First-principles data

Crystal, Space group, Case, experiment, Theory, Remark, Result
Fe2Co2Cu5Au3, "Cm, monoclinic", -, -, PBEsol, -, "cell length a 7.050 Å; lattice constant b 7.758 Å; c 5.874 Å; mass density 12.33 g/cc; average nearest-neighbor distance 2.475 Å; ∠(a, c) of the conventional cell 107.4 °"
C6H8O4, P1, at 4 GPa, -, LDA, doubtful, direction-averaged hole mass m_h (harmonic mean) 4.195 m_e
Mg2ZnAl, "Pm, monoclinic", -, -, r²SCAN, -, cell volume per atom 18.5 A^3/atom
zinc-blende cadmium(II) selenide, -, under uniaxial strain of +2.25% in the [111] direction, unstrained CdSe (P63mc): volume 28.05 Å³/atom (diffraction), r²SCAN, -, cell volume per atom 29.2 A^3/atom
Ti2AsPSe8, "C2/m, monoclinic", under biaxial strain of -1.2% in the (001) plane, -, rev-vdW-DF2, -, cell volume per atom 21.8 A^3/atom
CaMgZr2O6, "Pmn2_1, orthorhombic", -, -, PBEsol, -, cell volume per atom 12.1 A^3/atom
Cu4Ga4SeSTe6, "Pm, monoclinic", -, -, PBEsol, -, electronic density of states near the Fermi level (within about 0.4 eV) 0.430 states/eV per atom
LuAgMo2O8, P-3m1, at 20 GPa, -, PBEsol, -, electron effective mass 1.30 m_e